Calculated properties

We ran PBEsol+SOC on tetragonal Ag3YP in P4mm and found that its electronic density of states near the Fermi level (within about 0.2 eV) is 0.374 states/eV per atom.

When tetragonal AgVZr in P4/nmm (pressurized to 2.5 GPa) is calculated with MS2, the electronic density of states near the Fermi level (within about 0.2 eV) is 0.821 states/eV per atom.

We ran DFT (r2SCAN) on tetragonal Ru4MoY3 in P4/mmm and found that its electronic density of states near the Fermi level (within about 0.2 eV) is 0.557 states/eV per atom.

We ran DFT (r2SCAN) on tetragonal PdRu3Y4 in P4/mmm and found that its electronic density of states near the Fermi level (within about 0.2 eV) is 0.497 states/eV per atom.

When tetragonal Ru2TaSb in P4/mmm (at the lattice parameters of HfRu2Sb) is calculated with DFT (PBEsol), the electronic density of states near the Fermi level (within about 0.2 eV) is 1.075 states/eV per atom, the average band velocity magnitude at EF is 3.178 10⁵ m/s, the polarization-averaged intraband plasma energy is 5.112 eV, the unscreened plasma energy in the basal plane is 3.979 eV, the free-carrier plasma energy in the c direction is 6.835 eV and the bulk resistivity × MFP, directional mean is 8.187 10⁻¹⁶ Ω m².

We ran r²SCAN+SOC on tetragonal Fe2B (pressurized to 16 GPa) and found that its electronic density of states near the Fermi level (within about 0.2 eV) is 0.494 states/eV per atom, its maximum site-projected spin moment is 2.330 Bohr magnetons and its magnitude of the largest atomic orbital magnetic moment is 0.049 Bohr magnetons. As measured, Fe2B (tetragonal CuAl2-type, I4/mcm) at ambient pressure has an ordered moment of 1.9 μB (for Fe).

We ran HISS+SOC on cubic Cu7Ge in Fm-3m and found that its electronic density of states near the Fermi level (within about 0.2 eV) is 0.220 states/eV per atom.

When rhombohedral HfScP2 in R-3m is calculated with HSEsol+SOC, the electronic density of states near the Fermi level (within about 0.2 eV) is 0.303 states/eV per atom and the average band velocity magnitude at EF is 7.890 10⁵ m/s.

We ran r²SCAN+rVV10 on trigonal Ga3NiSc2 in P3m1 and found that its electronic density of states near the Fermi level (within about 0.2 eV) is 0.546 states/eV per atom.

We ran r²SCAN+rVV10 on tetragonal Ru3Zr2Hf in P4/mmm (-1.5% strain applied along the [001] axis) and found that its electronic density of states near the Fermi level (within about 0.2 eV) is 0.242 states/eV per atom.

When rhombohedral RhNaF6 in R-3 (biaxially strained by -2.4% in the (0001) plane) is calculated with AM05, the electronic density of states near the Fermi level (within about 0.2 eV) is 0.880 states/eV per atom, the spin polarization P close to the Fermi level is -99.95 % and the maximum site-projected spin moment is 1.115 Bohr magnetons.

When tetragonal ordered Ta1.5Nb0.5Mo in P4/mmm is calculated with vdW-DF3-opt1, the electronic density of states near the Fermi level (within about 0.2 eV) is 0.926 states/eV per atom.

When tetragonal IrRuLaB2 in I-4m2 is calculated with DFT (PBEsol), the electronic density of states near the Fermi level (within about 0.2 eV) is 0.270 states/eV per atom, the modulus of rigidity (Hill average) is 79.32 GPa, the E_Hill is 198.8 GPa, the elastic modulus C11 is 332.5 GPa, the elastic modulus C12 is 109.2 GPa and the elastic modulus C13 is 55.60 GPa.

We ran DFT (PBEsol) on Ti3Mo5 in P4mm (remark: doubtful) and found that its electronic density of states near the Fermi level (within about 0.2 eV) is 0.973 states/eV per atom.

When hexagonal Cu2Ni3Y in P6/mmm (biaxially strained by +0.75% in the (0001) plane) is calculated with DFT-LDA, the electronic density of states near the Fermi level (within about 0.2 eV) is 0.690 states/eV per atom.

We ran DFT (PBEsol) on monoclinic MoHfGe4 in C2/m and found that its electronic density of states near the Fermi level (within about 0.2 eV) is 0.301 states/eV per atom, its modulus of rigidity (Hill average) is 109.8 GPa, its E_Hill is 262.9 GPa, its VRH Poisson's ratio is 0.197, its longitudinal sound speed in the polycrystalline material is 5.474 km s⁻¹ and its shear sound speed (polycrystalline) is 3.363 km s⁻¹.

When monoclinic SnPd5 in C2 (at the lattice parameters of Ag5Sn) is calculated with mBEEF, the electronic density of states near the Fermi level (within about 0.2 eV) is 0.751 states/eV per atom.

When PdSb2 in Pnnm is calculated with vdW-DF3-opt2, the electronic density of states near the Fermi level (within about 0.2 eV) is 0.396 states/eV per atom.

We ran hybrid DFT (HSE06) on trigonal Ni2LaMgAs2 in P-3m1 and found that its electronic density of states near the Fermi level (within about 0.2 eV) is 0.349 states/eV per atom, its modulus of rigidity (Hill average) is 57.25 GPa, its E_Hill is 146.4 GPa, its elastic modulus C11 is 212.3 GPa, its elastic modulus C12 is 75.43 GPa and its elastic modulus C13 is 65.49 GPa.

We ran DFT (r2SCAN) on orthorhombic CuLaCa in Cmcm and found that its electronic density of states near the Fermi level (within about 0.2 eV) is 0.913 states/eV per atom.

When tetragonal NiPtRuW in I-4m2 is calculated with DFT-LDA, the electronic density of states near the Fermi level (within about 0.2 eV) is 0.934 states/eV per atom and the average band velocity magnitude at EF is 3.188 10⁵ m/s.

We ran DFT (PBEsol) on hexagonal ZnSrSi in P63/mmc and found that its electronic density of states near the Fermi level (within about 0.2 eV) is 0.257 states/eV per atom.

We ran r²SCAN+SOC on orthorhombic Cu5Rh in Cmmm (+3.6% shear, axes [100] and [001]) and found that its electronic density of states near the Fermi level (within about 0.2 eV) is 0.439 states/eV per atom, its E_strain is 4.295 meV atom⁻¹ and its σ_shear is 3.125 GPa.

When orthorhombic In2Al2N2PAs in Pmm2 (biaxially strained by +2% in the (100) plane) is calculated with TM, the electronic density of states near the Fermi level (within about 0.2 eV) is 0.202 states/eV per atom, the E_strain is 5.496 meV atom⁻¹ and the average in-plane stress (tensile positive) is 2.514 GPa.